OFR2 predicts that AlBiS2 (space group P2/c, #13) has a calculated band-gap energy of 0.00 eV. HISS gives UMn2Ge2 (space group I4/mmm) a calculated band-gap energy of 0.00 eV. Measurements on it find a band gap of 0 eV (ThCr2Si2 type, a metal, no gap). CAM-B3LYP predicts that In3Ga4AlAs8 (space group Pm) has a calculated band-gap energy of 2.99 eV. HSEsol predicts that Sc3Sn (space group Pm-3m, #221) has a calculated band-gap energy of 0.00 eV. AM05 gives TiFeN (space group P4/nmm, #129) (moments alternating up-down-up-down) a calculated band-gap energy of 0.00 eV. PBEsol predicts that Cd2Zn4S5Se (space group P3m1, #156) has a calculated band-gap energy of 0.57 eV. GW (G₀W₀@r2SCAN) gives Rb2CdGeSe4 (space group I-4, #82) (applied [100]–[001] shear of +1.5%) a calculated band-gap energy of 3.01 eV. r2SCAN gives Tl5HF4 (space group C2/m, #12) a calculated band-gap energy of 1.19 eV. HSE06 predicts that ZrPtNi3Pd (space group Cm, #8) (ordering with Cm symmetry, 42% of pairs unlike) has a calculated band-gap energy of 0.00 eV. r2SCAN+rVV10 gives Br (space group C2/m, #12) (under 6 GPa) a calculated band-gap energy of 0.00 eV. HSE06 gives In6Rh2Pt (space group P-3m1) a calculated band-gap energy of 0.00 eV. SG4 gives chalcopyrite AgGaS2 (space group I-42d, #122) (+1.6% equibiaxial strain in (100)) a calculated band-gap energy of 0.98 eV. When unstrained AgGaS2 (I-42d) is measured, the band gap is 2.7 eV (77 K, photoluminescence excitation). HSE06+D3(BJ) predicts that SnZr2Se3Te2S (space group Cm, #8) has a calculated band-gap energy of 0.00 eV. HISS predicts that MgNb2C (space group R3m) has a calculated band-gap energy of 0.00 eV. QSGW predicts that B1 YN (+1.6% equibiaxial strain in (110)) has a calculated band-gap energy of 1.35 eV. Experiment gives unstrained YN (Fm-3m) a band gap of 1.5 eV. RS-DDH predicts that Kr (space group P63/mmc, #194) has a calculated band-gap energy of 11.89 eV. As measured, Kr (solid) has a band gap of 11.6 eV (ionization to conduction band bottom). HSE06 gives davemaoite (CaSiO3) (space group Pm-3m, #221) a calculated band-gap energy of 5.90 eV. PBEsol gives Al5PSb4 (space group I-4, #82) (under 3 GPa) a calculated band-gap energy of 1.03 eV. HSE06 predicts that BeCd2HgS4 (space group I-42m, #121) has a calculated band-gap energy of 2.25 eV. HSE06 predicts that CdHfO3 (space group R-3, #148) has a calculated band-gap energy of 4.58 eV. HSE06 gives Ga6AlN3As4 (space group Imm2, #44) (applied [010]–[001] shear of +1.12%) a calculated band-gap energy of 0.42 eV. TPSS predicts that HgZn6S7 (space group R3m) has a calculated band-gap energy of 1.10 eV. BEEF-vdW predicts that Mo5Ru3Ni2 (space group Cm, #8) (under 5 GPa) has a calculated band-gap energy of 0.00 eV. evGW0@r2SCAN gives CuInSi2O6 (space group R3, #146) (+1% equibiaxial strain in (0001)) a calculated band-gap energy of 2.49 eV. LDA predicts that Y2TaMoCSi2 (space group Cm, #8) has a calculated band-gap energy of 0.00 eV. GW (G₀W₀@r2SCAN) predicts that SbS2 (space group C2/m, #12) has a calculated band-gap energy of 1.61 eV. HSEsol gives LiRhSi2 (space group P21/m, #11) a calculated band-gap energy of 0.00 eV. HSE06 predicts that In4GaP4As (space group I-4m2, #119) has a calculated band-gap energy of 1.35 eV. LDA gives Mo4Cu3 (space group Fmmm, #69) (uniaxial strain ∥ [001]: +3.6%) a calculated band-gap energy of 0.00 eV. HSE06 predicts that NbCo6Cu5 (space group Cmmm, #65) (lattice fixed to that of NbCo6Al5) has a calculated band-gap energy of 0.00 eV. HSE06 gives TaCoSi (space group F-43m, #216) a calculated band-gap energy of 1.84 eV. sX-LDA predicts that BaMgCu (space group P4/nmm) (on the lattice of BaMgAu) has a calculated band-gap energy of 0.00 eV.